1. Sr₂AuP in R3m: optB88-vdW c33 62.63 GPa, c44 21.21 GPa, ν_VRH 0.298, longitudinal wave velocity of the polycrystalline aggregate 3.424 km/s, polycrystalline shear wave velocity 1.838 km/s, Debye temperature (elastic) 194.1 K
2. Hf₂ZrTa₃Fe₆ in Cmmm: PET-OMat-S (machine-learned potential) B_0 174 GPa
3. CGe₂Si₅ in P3m1, sheared by +0.75% between the [112̄0] and [11̄00] axes: r²SCAN N(E) within ~0.2 eV of E_F 0.057 states/eV per atom, strain energy 0.214 meV/atom, τ_shear 0.486 GPa
4. Cs₂PdF₃Cl in Amm2: r²SCAN ρ 4.212 g/cc, mean nearest-neighbor separation 2.324 Å, lattice constant a 4.104 Å, lattice parameter b 10.32 Å, c lattice constant 8.645 Å, average distance from the Cs site to its 6 nearest neighbors 3.064 Å
5. ordered Hf₀.₂₅Zr₀.₅Ti₀.₂₅O₂ in P4̄2m, (100)-plane biaxial strain: +1%, cell clamped out of plane: r²SCAN (remark: without LO-TO splitting) maximum zone-center phonon frequency (no LO-TO splitting) 733 cm⁻¹
6. LaRh₂GeP in I4mm: PET-OMAD-S (machine-learned potential) lowest ω_opt(Γ) (< 0 if imaginary) 111.5 cm⁻¹
7. KScSe₂ in P3̄m1: r²SCAN volume 26.5 Å^3/atom
8. PbCd₅S₆ in R3: M05-2X calculated minimum direct band gap 4.606 eV
9. TiRe₃S₆Te₂ in P3m1: rVV10 N(E) within ~0.4 eV of E_F 0.699 states/eV per atom, spin polarisation of the electronic states near the Fermi level 3.38 %, max. atomic spin moment m_s 0.121 μB
10. NbRuIrMo in Pmmm: r²SCAN volume 15.2 Å^3/atom
11. Zr3S4Te2 in P-3m1, -1% biaxial strain in the (0001) plane: r2SCAN+rVV10 strain perpendicular to the (0001) plane 0.501 %
12. argutite (GeO₂), -2% [110] uniaxial strain: LDA lowest ω_opt(Γ) (< 0 if imaginary) 144.2 cm⁻¹, mean electronic dielectric constant ε_∞ 4.285, long-wavelength refractive index n_∞ averaged over polarisation directions 2.070; vs experimental value: unstrained GeO2 (P42/mnm): electronic permittivity = 4.1 (in the basal plane); unstrained GeO2 (crystalline, 6-coordinated Ge, P42/mnm): refractive index = 2.016 (at 589 nm, mean over crystal directions if anisotropic)
13. Ni₂Ge in P6₃/mmc, +0.5% (112̄0) biaxial strain: PET-OMat-S (machine-learned potential) strain energy 0.393 meV/atom, average in-plane stress (σ_xx + σ_yy)/2 (tensile > 0) 1.032 GPa
14. CsMg₄SbBi₂ in P4/mmm: LDA Debye temperature (elastic) 185.9 K
15. TaW3 in P4/mmm: r²SCAN lattice constant a 3.195 Å, c lattice constant 6.405 Å, ρ 18.61 g/cc, mean nearest-neighbor separation 2.759 Å
16. Cu₅Ge in R32, (0001)-plane biaxial strain: +2.4%, cell clamped out of plane: r²SCAN (remark: without LO-TO splitting) maximum zone-center phonon frequency (no LO-TO splitting) 227 cm⁻¹
17. CsCaLaI₆ in P312: LDA (remark: doubtful: it relaxed to a cell whose proportions differ from the given one's by over 8%; without LO-TO splitting) maximum zone-center phonon frequency (no LO-TO splitting) 200 cm⁻¹
18. MnFeNiGa in Imm2: HSE06 N(E) within ~0.4 eV of E_F 0.349 states/eV per atom, spin polarisation of the electronic states near the Fermi level -23.58 %, max. atomic spin moment m_s 4.007 μB
19. ZrSe₅ in Cmcm, -1.6% [001] uniaxial strain: rVV10 strain energy 1.480 meV/atom, uniaxial stress (tension positive) -1.099 GPa
20. LaY₂Ga in P4/mmm: PET-MAD-S 1.6 (machine-learned potential) volume 29.3 Å^3/atom
21. Li₂PdAl in F4̄3m: optPBE-vdW N(E) within ~0.2 eV of E_F 0.379 states/eV per atom, avg. Fermi velocity v_F 8.294 10⁵ m/s, direction-averaged Drude plasma frequency 7.277 eV, ρ × λ (directional average) 8.418 10⁻¹⁶ Ω m²
22. MgPb₃Sn₂Se₆ in P3m1, sheared by +5.4% between the [112̄0] and [11̄00] axes: HSE06 (remark: doubtful: the cells may differ in a second way, such as a distortion that only some of them made, so their differences needn't come from the stated change) calculated minimum direct band gap 0.447 eV
23. rock-salt MgSe in Fm-3m, +5.4% shear strain between [110] and [001]: PET-OMAD-S (machine-learned potential) strain energy 7.354 meV/atom, τ_shear 2.163 GPa
24. LaIn₂BiTe₂S₂ in P2/m: r²SCAN ΔE_f -0.86 eV/atom